Simulation summary

When the trigonal MgZn<sub>2</sub>Te<sub>3</sub>(11-20) surface (P3m1, no. 156) (8.9 Å slab) is calculated with vdW-DF-cx, the calculated smallest direct gap is 2.184 eV.
We ran rev-vdW-DF2 on a two-dimensional structure of orthorhombic BN (Fmm2, no. 42) (4 ML) and found that its calculated smallest direct gap is 4.073 eV. When BN (hexagonal layered, P63/mmc) is measured, the smallest direct gap is 6.36 eV (film, 300 K, photocurrent excitation spectroscopy).
When a film with its surfaces parallel to the (0001) planes of Si<sub>3</sub>N<sub>4</sub> (~7 Å thick, outermost N replaced by As) is calculated with HSE06@PBE, the calculated smallest direct gap is 2.074 eV.
When rhombohedral Li<sub>4</sub>CdP<sub>2</sub> (R-3m, no. 166) is calculated with BLYP, the calculated smallest direct gap is 1.241 eV.
We ran HSE06@PBE on a film with its surfaces parallel to the (110) planes of InP (~13 Å thick, outermost P replaced by N) (remark: doubtful: the gap is so narrow that the bands may be crossed or inverted) and found that its calculated smallest direct gap is 0.102 eV.
We ran HSE06@PBE on the tetragonal ordered AgI<sub>0.5</sub>Br<sub>0.5</sub>(100) surface (P4/nmm, no. 129) (8.6 Å slab) and found that its calculated smallest direct gap is 2.428 eV.
We ran DFT-PBE on the rosiaite-type PbSb<sub>2</sub>O<sub>6</sub>(11-20) surface (8.1 Å slab) and found that its calculated smallest direct gap is 2.251 eV.
We ran DFT-PBE on the zinc-blende AlP(110) surface (F-43m, no. 216) (5.8 Å slab) and found that its calculated smallest direct gap is 0.585 eV. Experiment gives bulk AlP (zincblende, F-43m) a smallest direct gap of 3.62 eV (300 K, excitonic gap, photoluminescence).
When the (110) surface of zinc-blende CdTe (F-43m) (9.2 Å film) is calculated with DFT-PBEsol, the calculated smallest direct gap is 1.444 eV. In experiments on bulk CdTe (F-43m), the band gap is 1.5 eV (bulk).
We ran DFT-HSE06 on the (11-20) surface of Na3Cl2Br (P-6m2) (8.0 Å film) and found that its calculated smallest direct gap is 5.428 eV.
When the orthorhombic In<sub>2</sub>AlAsSb<sub>2</sub>(010) surface (Imm2, no. 44) (19.8 Å slab) is calculated with HSE06@PBE, the calculated smallest direct gap is 0.826 eV.
We ran DFT-r2SCAN on chalcopyrite Ga2PAs (I-42d) and found that its calculated smallest direct gap is 1.692 eV. As measured, GaP0.5As0.5 (alloy, F-43m) has a smallest direct gap of 2.04 eV (polycrystal, 1e+17 carriers per cm³, 300 K, electroreflectance).
When a two-dimensional structure of orthorhombic PbI<sub>2</sub> (Cmce, no. 64) (4 ML) is calculated with HSE06@PBE, the calculated smallest direct gap is 2.979 eV. Experiment gives PbI2 (R-3m) a band gap of 2.8 eV (film, 2 layers, scanning tunnelling spectroscopy).
When SnSi5 (P3m1) is calculated with PW91 (remark: doubtful: the gap is so narrow that the bands may be crossed or inverted), the calculated smallest direct gap is 0.342 eV.
When WMoTe4 (Cm) is calculated with GLLB-SC, the calculated smallest direct gap is 1.337 eV.
We ran HSE06@PBE on rhombohedral ordered PbSe<sub>0.5</sub>Te<sub>0.5</sub> (R-3m, no. 166) and found that its calculated smallest direct gap is 0.960 eV. As measured, PbSe0.5Te0.5 (alloy, Fm-3m) has a band gap of 0.3 eV (300 K, optical gap).
When galena (PbS) (Fm-3m, no. 225) is calculated with DFT (LDA), the calculated smallest direct gap is 0.302 eV. When it is measured, the smallest direct gap is 0.41 eV (rocksalt, 300 K, direct).
When a film with its surfaces parallel to the (001) planes of SiO<sub>2</sub> (~7 Å thick, outermost O replaced by Se) is calculated with r2SCAN+rVV10, the calculated smallest direct gap is 2.847 eV.
When the orthorhombic SiCO<sub>4</sub>(110) surface (C222<sub>1</sub>, no. 20) (4.4 Å slab) is calculated with DFT-PBE, the calculated smallest direct gap is 6.456 eV.
We ran DFT-PBEsol on the rock-salt AgCl(001) surface (14.0 Å slab) and found that its calculated smallest direct gap is 2.188 eV. In the lab, bulk AgCl (Fm-3m) shows a smallest direct gap of 5.15 eV (single crystal, direct transition at zone centre).
When a two-dimensional structure of tungstenite (WS<sub>2</sub>) (P6<sub>3</sub>/mmc, no. 194) (2 ML) is calculated with PBE0@PBE, the calculated smallest direct gap is 3.012 eV. Measurements on bulk WS2 (P63/mmc) find a smallest direct gap of 1.97 eV (spectroscopic ellipsometry).
We ran HSE06@PBE on the rhombohedral NaYAsBr(11-20) surface (R3m, no. 160) (16.5 Å slab) and found that its calculated smallest direct gap is 2.375 eV.
We ran HSE06@PBE on rh-In<sub>2</sub>O<sub>3</sub> and found that its calculated smallest direct gap is 2.417 eV. Experimentally, In2O3 (cubic bixbyite, Ia-3) has an optical gap of 3.75 eV.
We ran HSE06@PBE on ilmenite-type ZnSnO3 (R-3) and found that its calculated smallest direct gap is 3.120 eV. As measured, it has a band gap of 3.7 eV (powder, optical absorption).
When the rhombohedral ScNbCo<sub>2</sub>Sb<sub>2</sub>(11-20) surface (R3m, no. 160) (8.3 Å slab) is calculated with DFT (LDA) (remark: doubtful: the gap is so narrow that the bands may be crossed or inverted), the calculated smallest direct gap is 0.110 eV.
We ran PBEsol+D3 on the trigonal ordered HgS<sub>0.5</sub>Se<sub>0.5</sub>(11-20) surface (P3m1, no. 156) (8.7 Å slab) and found that its calculated smallest direct gap is 1.115 eV.
When rhombohedral Sb<sub>2</sub>S<sub>3</sub> (R-3m, no. 166) is calculated with HSEsol, the calculated smallest direct gap is 0.691 eV. Experiment gives Sb2S3 (Pnma) a smallest direct gap of 1.72 eV (single crystal, direct, optical absorption).
We ran vdW-DF-C09 on the (010) surface of Bi4PO4Cl (C2/m) (7.7 Å film) and found that its calculated smallest direct gap is 1.001 eV.
When the c-Si(001) surface (H-capped slab of thickness 10.9 Å) is calculated with DFT-HSE06, the calculated smallest direct gap is 1.852 eV. In experiments on bulk Si (Fd-3m), the smallest direct gap is 3.48 eV.
When the (11-20) surface of Ge2Sn (P-3m1) (8.6 Å film, hydrogen-capped) is calculated with DFT-r2SCAN, the calculated smallest direct gap is 0.830 eV.
When a sheet of Hf3ZrSe8 (P2/m) (2 layers) is calculated with HSE06@PBE, the calculated smallest direct gap is 1.167 eV.
We ran revPBE on the zinc-blende CdSe(110) surface (13.2 Å slab) and found that its calculated smallest direct gap is 1.197 eV. Measurements on bulk CdSe (zincblende, F-43m) find a band gap of 1.7 eV (300 K).